Calculated properties

orthorhombic InLaOTe2 in Aem2, #39 by DFT (r2SCAN) -> average volume per atom 27 A^3/atom
β-lead dioxide, (100)-plane biaxial strain: +1.2% by vdW-DF3-opt1 -> average volume per atom 14 A^3/atom; vs observed: unstrained PbO2 (P42/mnm): volume 13.87 Å³/atom (diffraction)